Simulation summary

| formula | space group | case | method | remark | result | experiment |
|---|---|---|---|---|---|---|
| LiGdO2 | C2/m | - | DFT-r2SCAN | - | formation energy per atom -3.06 eV/atom | - |
| CsAg2I3 | Cmcm | - | r2SCAN+rVV10 | - | mean atomic volume 39.0 Å3/atom | CsAg2I3 (Pnma): volume 39.52 Å³/atom (diffraction) |
| LiVO2F2 | P2_1, monoclinic | - | r2SCAN+U | - | mean atomic volume 11.3 Å3/atom | - |
| Cs2PtIrO4 | C2/m, monoclinic | - | DFT-r2SCAN | - | formation energy per atom -1.11 eV/atom | - |
| Al2B2P2O11 | Imm2, orthorhombic | - | DFT-r2SCAN | - | mean atomic volume 19.6 Å3/atom | - |
| ordered AgTe0.625Se0.375 | P1, triclinic | - | DFT-PBE | - | D_calc 6.84 g/cm^3; E_coh 2.55 eV/atom | - |
| CaPt2B2 | Fddd, orthorhombic | - | DFT-PBE | - | D_calc 9.57 g/cm^3; energy relative to the most stable decomposition products 135 meV atom⁻¹; E_coh 5.63 eV/atom; electronic DOS g(EF) 0.42 per eV per atom | - |
| ordered Sr0.5Ca0.5S | R-3m, rhombohedral | - | DFT-HSE06 | - | theoretical minimum direct band gap 4.09 eV | - |
| Sc2Pt2Al | Immm, orthorhombic | no spin | DFT-r2SCAN | - | D_calc 9.24 g/cm^3; E_coh 5.80 eV/atom; electronic DOS g(EF) 0.515 per eV per atom | - |
| KCu3O4 | Cmmm | - | DFT-r2SCAN | - | formation energy per atom -0.90 eV/atom | - |
| Ti3Be3Al | Cmcm, orthorhombic | - | DFT-PBE | - | formation energy per atom -0.13 eV/atom | - |
| BaGd2CoO5 | Immm, orthorhombic | - | r2SCAN+U | - | net spin moment 0.00 Bohr magnetons per atom | - |
| K3Nb(O2)4 | I-42m, tetragonal | - | r2SCAN+rVV10 | - | D_calc 3.21 g/cm^3; energy relative to the most stable decomposition products 98 meV atom⁻¹; E_coh 4.28 eV/atom | - |
| Na2Mn3(AsO4)3 | C2/c, monoclinic | - | r2SCAN+U | the magnetic order is undecided | maximum magnetic moment on an individual atom 4.24 Bohr magnetons; saturation magnetic polarisation Js 0.67 T; abs((N_↑ − N_↓)/(N_↑ + N_↓)) at EF 100 %; FM stabilisation energy against the most favourable competing order 1 meV per magnetic atom | - |
| AgFeO2 | Pna2_1, orthorhombic | - | DFT-PBE | - | mean atomic volume 14.1 Å3/atom | AgFeO2 (R-3m): volume 12.39 Å³/atom (diffraction) |
| SrInI3 | Cmcm | - | r2SCAN+rVV10 | - | mean atomic volume 41.9 Å3/atom | - |